Computed values

compound	symmetry	theory	result	measured
CaLaMg₂Ag₄	R-3m	r2SCAN	average Bader volume per Ca atom 13.8 Å3; average Bader volume per La atom 22.7 Å3; average Bader volume per Mg atom 9.0 Å3; average Bader volume per Ag atom 31.9 Å3	-
Ba₃GaS₄Cl	Pnma	r²SCAN+rVV10	V/N 27.4 A^3/atom	volume = 27.44 Å³/atom (153 K, diffraction)
V₅Ga₃	I4/mcm	r2SCAN	mean atoms-in-molecules (AIM) charge on V 0.65 e; mean atoms-in-molecules (AIM) charge on Ga -1.08 e	-
Ba₄NpPu₃O₁₂	R-3	r²SCAN+U	mean atoms-in-molecules (AIM) charge on Ba 1.58 e; mean atoms-in-molecules (AIM) charge on Np 2.46 e; mean atoms-in-molecules (AIM) charge on Pu 2.40 e; mean atoms-in-molecules (AIM) charge on O -1.33 e	-
Y₆Al₃O	Cmc2₁	r2SCAN	bulk elastic modulus 59 GPa	-
K₂TbYTe₄	P2/m	r²SCAN+rVV10	average electron effective mass 0.49 m_e	-
BeGa2Te4	I-4	r²SCAN+rVV10	E_above_hull 0.0 meV per atom; cohesive energy (E_coh) 3.26 eV/atom; ρ_calc 5.52 g/cm^3; E_form (SOC) -0.404 eV/atom	-
Nd₅Ge₃C	P6₃/mcm	r2SCAN	spectral reflectance R(λ) at 450 nm 40 %; spectral reflectance R(λ) at 550 nm 45 %; spectral reflectance R(λ) at 633 nm 44 %; spectral reflectance R(λ) at 650 nm 44 %	-
Ca7Sn3O2	Cmmm	r2SCAN	mean atoms-in-molecules (AIM) charge on Ca 1.35 e; mean atoms-in-molecules (AIM) charge on Sn -2.11 e; mean atoms-in-molecules (AIM) charge on O -1.57 e	-
CaPd₂GeSi	P4/nmm	r2SCAN	4d-projected electron count per Pd site in the occupied bands 9.3; EF-referenced center of mass of the occupied Pd 4d partial DOS -3.90 eV; 4s-projected electron count per Ge site in the occupied bands 1.5; EF-referenced center of mass of the occupied Ge 4s partial DOS -8.59 eV; 4p-projected electron count per Ge site in the occupied bands 2.9; EF-referenced center of mass of the occupied Ge 4p partial DOS -3.31 eV	-
MoNi₂Rh	I-4m2	r2SCAN	E_form -0.11 eV/atom	-
Ca2NiSi	Amm2	r2SCAN	ρ_calc 2.95 g/cm^3	-